## B19 TiPt (Pmma)
revPBE results
lattice parameter a: 4.655 Å
lattice parameter b: 2.789 Å
c-axis length: 4.905 Å
measured: a = 4.55 Å (powder, X-ray diffraction, on the paper's own axes)

## Cd3Cs2Te4 (Ibam, No. 72)
rVV10 results
lattice parameter a: 6.817 Å
lattice parameter b: 13.313 Å
c-axis length: 15.517 Å
measured: a = 6.667, b = 13.01, c = 15.39 Å (diffraction, on the paper's own axes)

## zinc-blende boron phosphide
BLYP results
top Γ-point phonon frequency ν_max with the long-range dipole-dipole (LO-TO) correction: 778 cm^-1
zone-center LO phonon frequency: 778 cm^-1
measured: zone-centre LO phonon = 829 cm⁻¹ (zincblende)

## Mn5Si3O12 (Ia-3d)
DFT (LDA) results
magnetic moment per atom: 0.00 μB per atom

## orthorhombic dinickel silicide
revPBE+D3 results
lattice parameter a: 4.866 Å
lattice parameter b: 3.686 Å
c-axis length: 6.973 Å
measured: a = 4.99, b = 3.72, c = 7.06 Å (diffraction, on the paper's own axes)

## rock-salt hafnium nitride (Fm-3m, No. 225)
B3LYP results
Debye characteristic temperature: 490 K
measured: Debye temperature = 421 K (calorimetric)

## tetragonal scheelite bismuth vanadate
DFT-PBEsol results
cell volume per atom: 12.6 A^3/atom
measured: BiVO4 (Pbcn): volume = 13.44 Å³/atom (diffraction)

## RbScSe2O6 (P63mc, No. 186), r2SCAN-optimized structure
G0W0@PBE results
calculated band gap Eg: 7.13 eV
measured: optical gap = 4.9 eV (298 K, UV-vis diffuse reflectance)

## GaBr3 (gallium tribromide) (P21/c, No. 14)
r2SCAN+rVV10 results
E_coh: 2.78 eV per atom
measured: GaBr3 (phase not stated): cohesive energy = 2.64 eV per atom (heats of formation)

## spinel Sc2CdS4
BLYP results
calculated Eg (direct): 0.99 eV
measured: band gap = 2.3 eV (spinel)

## AgNbO3 (Pbcm)
HSE06+D3 results
lattice parameter a: 5.517 Å
lattice parameter b: 5.581 Å
c-axis length: 15.452 Å
measured: a = 5.546, b = 5.603, c = 15.636 Å (292 K, diffraction, on the paper's own axes)

## Pd3Si (Pnma, No. 62)
RPBE results
cell volume per atom: 15.2 A^3/atom

## B2 YRh (Pm-3m)
PBE+D3 results
magnetic moment per atom: 0.00 μB per atom

## gahnite (zinc aluminate)
DFT-PBE results
remark: of the electrons alone, at long wavelengths
index of refraction (n): 1.87
birefringence: 0.000
measured: refractive index = 1.805 (gahnite (spinel), at 589 nm, natural mineral)

## ThCr2Si2-type Pd2BaAs2
r2SCAN+rVV10 results
longitudinal sound velocity: 4.07 km/s
shear sound velocity: 2.19 km/s
Debye characteristic temperature: 262 K
measured: Pd2BaAs2 (ThCr2Si2-type tetragonal, I4/mmm): Debye temperature = 144 K (single crystal, calorimetric, specific heat)

## NiCO3 (R-3c)
RPBE results
spin magnetic moment μS on the nickel atom: 1.58 μB
measured: ordered moment = 1.9 μB (for Ni, at 4.5 K, by neutron diffraction, on a powder)

## BaB6 (barium hexaboride) (Pm-3m, No. 221)
DFT-r2SCAN results
E_coh: 6.08 eV per atom

## dimorphite (As4S3) (Pnma)
revPBE results
remark: it relaxed far from the starting structure
lattice parameter a: 11.944 Å
lattice parameter b: 11.298 Å
c-axis length: 13.334 Å
measured: a = 9.12, b = 7.99, c = 10.1 Å (diffraction, on the paper's own axes)

## hexagonal tungsten carbide
SCAN results
G_iso: 294 GPa
effective isotropic Young modulus Y: 715 GPa
Poisson coefficient ν in the isotropic approximation: 0.213
elastic tensor component C11: 740 GPa
elastic tensor component C12: 256 GPa
elastic tensor component C13: 189 GPa
measured: shear modulus = 304 GPa (polycrystal, ultrasonic velocities to 14 GPa), Young's modulus = 696 GPa (simple hexagonal), Poisson's ratio = 0.194, C11 = 720 GPa (single crystal), C12 = 254 GPa (single crystal), C13 = 267 GPa (single crystal)

## A7 antimony
DFT-PBE results
elastic tensor component C33: 35.4 GPa
elastic tensor component C44: 28.0 GPa
elastic tensor component C66: 33.2 GPa
measured: C33 = 44.5 GPa (single crystal, ultrasonic pulse echo), C44 = 39.5 GPa (single crystal, 298 K), C66 = 34.2 GPa (single crystal, 298 K)

## AlNiY (P-62m, No. 189)
r2SCANh results
lattice parameter a: 6.960 Å
c-axis length: 3.866 Å
measured: a = 7.045, c = 3.845 Å (hexagonal ZrNiAl type, 300 K, powder XRD)

## Bi12SiO20 (I23)
DFT-r2SCAN results
lattice parameter a: 10.147 Å
measured: a = 10.104 Å (sillenite, single crystal)

## B20 FeGe (P213)
r2SCAN0 results
cell volume per atom: 14.1 A^3/atom
measured: volume = 12.89 Å³/atom (diffraction)

## alpha-cadmium sulfate (Pmn21, No. 31)
vdW-DF-cx results
calculated Eg (direct): 3.58 eV

## BaV2O6·H2O (P212121, No. 19)
vdW-DF3-opt2 results
G_iso: 18.0 GPa
effective isotropic Young modulus Y: 46.2 GPa
Poisson coefficient ν in the isotropic approximation: 0.282
elastic tensor component C11: 63.5 GPa
elastic tensor component C12: 31.4 GPa
elastic tensor component C13: 24.7 GPa

## WCl4 (C2/m)
DFT-HSE06 results
calculated Eg (direct): 1.43 eV

## AuCu3-type Pd3Lu
HSE06+D3 results
cell volume per atom: 15.9 A^3/atom
measured: volume = 16.35 Å³/atom (diffraction)

## A15 PbNb3
DFT-PBEsol results
lattice parameter a: 5.306 Å
measured: a = 5.27 Å (diffraction)

## stibnite Sb2S3 (Pnma)
r2SCAN+rVV10 results
ΔEf: -0.32 eV per atom
measured: formation enthalpy = -157.7 kJ/mol (298 K)

## ferroelectric tin thiohypodiphosphate
SCAN results
ΔEf: -0.41 eV per atom

## cubic sodium sulfide
DFT-PBE results
cell volume per atom: 23.6 A^3/atom
measured: volume = 23.39 Å³/atom (diffraction)

## γ-nickel orthosilicate
HSEsol results
calculated Eg (direct): 4.83 eV